First-principles data

When ZrY2N3 (P-3m1) (pressure: 12 GPa) is calculated with HSE12s (remark: without LO-TO splitting), the maximum zone-center phonon frequency (no LO-TO splitting) is 566 1/cm. We ran DFT (r2SCAN) on Zn3Cd4S5Te2 (R3m) (under biaxial strain of -1% in the (0001) plane) (remark: without LO-TO splitting) and found that its maximum zone-center phonon frequency (no LO-TO splitting) is 327 1/cm. When rhombohedral TiBaO3 (ε_[11-20] = +1.5%, uniaxial) is calculated with DFT (PBEsol) (remark: without LO-TO splitting), the maximum zone-center phonon frequency (no LO-TO splitting) is 521 1/cm. When unstrained TiBaO3 (R3m) is measured, the highest zone-centre phonon is 522 cm⁻¹ (single crystal, Raman scattering). We ran hybrid DFT (HSE06) on NbAgCo4 (F-43m) (remark: doubtful: the run may have ended in a false, metastable or unconverged electronic or spin state; without LO-TO splitting) and found that its maximum zone-center phonon frequency (no LO-TO splitting) is 349 1/cm. We ran DFT (PBEsol) on WO3 (Pbcn) (at 3 GPa) (remark: without LO-TO splitting) and found that its maximum zone-center phonon frequency (no LO-TO splitting) is 1064 1/cm. When NiSi (Pmmn) is calculated with BEEF-vdW (remark: without LO-TO splitting), the maximum zone-center phonon frequency (no LO-TO splitting) is 402 1/cm. When NiSi (Pnma) is measured, the highest zone-centre phonon is 398 cm⁻¹ (film, Raman scattering at room temperature). We ran DFT (r2SCAN) on RuTa2 (P4/mmm) (remark: without LO-TO splitting) and found that its maximum zone-center phonon frequency (no LO-TO splitting) is 200 1/cm. When WSTe (R3m) (pressure: 0.5 GPa) is calculated with rev-vdW-DF2 (remark: without LO-TO splitting), the maximum zone-center phonon frequency (no LO-TO splitting) is 386 1/cm. We ran DFT (PBEsol) on Sn5Ge4Pb3 (P3m1) (remark: without LO-TO splitting) and found that its maximum zone-center phonon frequency (no LO-TO splitting) is 231 1/cm. We ran optB86b-vdW on NbRu2Al (Fm-3m) (remark: without LO-TO splitting) and found that its maximum zone-center phonon frequency (no LO-TO splitting) is 302 1/cm. When Cd3PbTe4 (Pmm2) (on the lattice of Cd3HgTe4) is calculated with DFT (PBEsol) (remark: without LO-TO splitting), the maximum zone-center phonon frequency (no LO-TO splitting) is 169 1/cm. When NiPt2W (I4/mmm) (fixed WRu2Ni cell) is calculated with DFT (r2SCAN) (remark: without LO-TO splitting), the maximum zone-center phonon frequency (no LO-TO splitting) is 248 1/cm.